DFT results

| crystal | space group | system | functional | remark | highest optical phonon frequency at Γ [cm-1] | measured |
|---|---|---|---|---|---|---|
| Sr6SnSiNF | F-43m | - | SG4 | without LO-TO splitting | 394 | - |
| BaCd2PtSi | I4mm | - | HSE06 | without LO-TO splitting | 320 | - |
| CdAs2 | I4122 | -1.6% [001] uniaxial strain | LDA | without LO-TO splitting | 259 | - |
| AgSbTe | C2/c | - | r²SCAN | without LO-TO splitting | 174 | - |
| Al4NP2As | R3m | - | r²SCAN | without LO-TO splitting | 701 | - |
| RuCuAl6 | Fm-3m | - | HSE06 | without LO-TO splitting | 375 | - |
| CdHg2S2Se | C2 | - | r²SCAN | without LO-TO splitting | 340 | - |
| TiPd3Si8 | Pm-3m | - | r²SCAN | without LO-TO splitting | 376 | - |
| Rh3Ru | Pm-3m | - | optB86b-vdW | without LO-TO splitting | 218 | - |
| sulvanite-type Cu3VTe4 | P-43m | - | PET-OMAD-S (machine-learned potential) | without LO-TO splitting | 284 | - |
| MgCd2Cl6 | C2/m | - | rVV10 | without LO-TO splitting | 285 | - |
| HfNb2Pt | P42/mmc | - | PBEsol | without LO-TO splitting | 277 | - |
| NaCuF6 | R-3m | at p = 1.5 GPa | AM05 | without LO-TO splitting | 593 | - |
| K2NaIrH6 | Fm-3m | - | r²SCAN | without LO-TO splitting | 2039 | - |
| Mg4HgZnTe6 | P3m1 | using the Cd4HgZnTe6 cell parameters | SevenNet-l3i5 (machine-learned potential) | without LO-TO splitting | 215 | - |
| vacancy-ordered double perovskite Cs2ZrBr6 | Fm-3m | - | r²SCAN | without LO-TO splitting | 224 | - |
| Sc3CoIn2 | P4/mmm | - | BEEF-vdW | without LO-TO splitting | 259 | - |
| SnGePb4 | P3m1 | - | r²SCAN | without LO-TO splitting | 220 | - |
| ScTiP2 | R-3m | at p = 5 GPa | MACE-MPA-0 (machine-learned potential) | without LO-TO splitting | 377 | - |
| SbF3 | Cmcm | - | r2SCAN+D3(BJ) | without LO-TO splitting | 500 | - |
| LiNbO3-type ZnTiO3 | - | +3% biaxial strain parallel to (0001), zero out-of-plane strain | PBEsol | without LO-TO splitting | 723 | - |
| Mg3Pb3Se5Te | P3m1 | - | r²SCAN | without LO-TO splitting | 289 | - |
| Ba2Cu3S5 | Cmmm | - | PBEsol | without LO-TO splitting | 358 | - |
| rutile GeO2 | P42/mnm | -1% [110] uniaxial strain | LDA | without LO-TO splitting | 854 | unstrained GeO2 (rutile-type, P42/mnm): highest zone-centre phonon = 873 cm⁻¹ (300 K, micro-Raman spectroscopy) |